DFT results

Compound & Space group & System & Theory & Remark & Result & experiment \\
\hline
WMoIr2Co4 & Amm2, #38 & - & PET-OMat-S (machine-learned potential) & - & mean atomic volume 13 Å³/atom & - \\
Co6BGa2 & P-62m & - & vdW-DF-cx & doubtful: it includes the strain energy of another functional's geometry & formation energy from the elements -0.2 eV atom⁻¹ & - \\
Sr2TaO4 & I4/mmm & - & r2SCAN meta-GGA & - & cell parameter a 4.024 Å; unit-cell parameter c 12.65 Å; ρ 6.811 g/cm3; nearest-neighbor distance averaged over all atoms 2.142 Å & - \\
Li5PTe & P4/mmm, #123 & - & r2SCAN meta-GGA & - & CBM effective mass 0.43 m₀ & - \\
C16H10HgN4S4 & C2, #5 & - & r²SCAN+D3(BJ) & - & mean atomic volume 12 Å³/atom & volume 12.51 Å³/atom (105 K, diffraction) \\
HgS & R3m & on the lattice of CdS & Stillinger-Weber (force field) & - & bulk modulus 71 GPa & unstrained HgS (cinnabar): bulk modulus 19.4 GPa (isothermal, powder XRD) \\
ordered AlAs0.8Sb0.2 & Imm2, #44 & +2.4% (001) biaxial strain & DFT-LDA & - & mean atomic volume 24 Å³/atom & - \\
Lu2Te3 & R-3m, #166 & - & DFT-LDA & - & calculated smallest valence-to-conduction band gap at the same k-point 1.515 eV & - \\
FeRhIr4 & Amm2, #38 & - & DFT-LDA & - & net magnetization 0.4 Bohr magnetons per atom & - \\
Ti2NbCrC3 & Cm, #8 & - & PET-OMat-S (machine-learned potential) & - & isotropic shear modulus μ (Hill approximation) 127.0 GPa; Hill Young's modulus EH 315.6 GPa; VRH Poisson's ratio 0.243; longitudinal wave velocity of the polycrystalline aggregate 8.051 km s⁻¹; transverse sound velocity vt of the polycrystalline aggregate 4.694 km s⁻¹; θD from the mean sound velocity 689.0 K & - \\
SnZrTi2O8 & P422, #89 & - & HSE06 hybrid DFT & - & calculated smallest valence-to-conduction band gap at the same k-point 2.831 eV; median optical transition energy 8.020 eV & - \\
Mn3ZnGe2 & P6/mmm & - & HSE06 hybrid DFT & - & calculated E_gap 0.0 eV & - \\
Ni5AgIn9 & P31m, #157 & - & HSE12s & - & calculated E_gap 0.0 eV & - \\
Ag2Zn5Al & Pbam, #55 & - & r2SCAN meta-GGA & - & density of states within about 0.4 eV of the Fermi energy 0.298 states/eV per atom & - \\
Li2CeN2 & P-3m1, #164 & - & DFT (PBEsol) & - & calculated smallest valence-to-conduction band gap at the same k-point 1.372 eV & - \\
Sc2GeSe & Cmcm, #63 & - & r2SCAN meta-GGA & - & formation energy from the elements -1.4 eV atom⁻¹ & - \\
Ba5BiAsO2 & Cm, #8 & constrained to the Ba5BiSbO2 lattice & HSE06 hybrid DFT & - & calculated E_gap 1.5 eV & - \\
BaVO2H & P4/mmm, #123 & - & LAK & - & net magnetization 0.0 Bohr magnetons per atom & - \\
cristobalite-type GeO2 & P41212, #92 & - & AK13 & - & CBM effective mass 0.67 m₀ & - \\
Ti5N4 & I4/m, #87 & - & TM & doubtful: it includes the strain energy of another functional's geometry & formation energy from the elements -1.7 eV atom⁻¹ & - \\
MgSnBi2 & I-42d, #122 & under 1.5 GPa & r2SCAN meta-GGA & - & mean atomic volume 36 Å³/atom & - \\
NiAuPd3Ag & P-6m2, #187 & - & optPBE-vdW & - & mean atomic volume 16 Å³/atom & - \\
La2PdZnAs2O2 & P-4m2, #115 & - & DFT-LDA & - & density of states within about 0.2 eV of the Fermi energy 0.458 states/eV per atom & - \\
BiTe & Fm-3m & - & DFT (PBEsol) & - & density of states within about 0.4 eV of the Fermi energy 0.739 states/eV per atom & - \\
Cs2LiAlH6 & Fm-3m, #225 & constrained to the Rb2LiAlH6 lattice & DFT (PBEsol) & - & threshold energy for strong absorption (10 per micrometer) 4.386 eV; spectral reflectance at 589 nm 15.24 %; real part of the complex refractive index at 589 nm 2.280; 589 nm extinction coefficient 0.000; real part of the complex refractive index at 193 nm 1.317; 193 nm extinction coefficient 1.457 & - \\
Al6Si5 & R-3c, #167 & [0001] axis strained by +2%, remaining dimensions unchanged & TPSS & - & CBM effective mass 0.23 m₀ & - \\
ScCo3B2 & P6/mmm, #191 & - & r2SCAN meta-GGA & - & mean atomic volume 10 Å³/atom & volume 10.27 Å³/atom (diffraction) \\
La8Sb3As2S3 & C2/m, #12 & - & r2SCAN meta-GGA & - & minimum distance from La to its nearest neighbors 3.047 Å; longest La bond length in the first coordination shell 3.193 Å & - \\
Ag4Ge & P4/nbm & - & DFT (PBEsol) & doubtful: two programs disagree under PBEsol & real part of the complex refractive index at 589 nm 2.708; 589 nm extinction coefficient 4.253; real part of the complex refractive index at 193 nm 0.996 & - \\
Zr6CO2 & P-31m, #162 & constrained to the Ti6CO2 lattice & DFT (PBEsol) & - & calculated E_gap 0.0 eV & - \\
In2Al4N5As & P3m1, #156 & constrained to the Ga2Al4N5As lattice & r2SCAN meta-GGA & - & nearest-neighbor distance averaged over all atoms 1.903 Å; average distance from the In site to its first coordination shell 2.063 Å & - \\
KNaZnO2 & C2/m, #12 & - & r2SCAN meta-GGA & - & formation energy from the elements -1.5 eV atom⁻¹ & - \\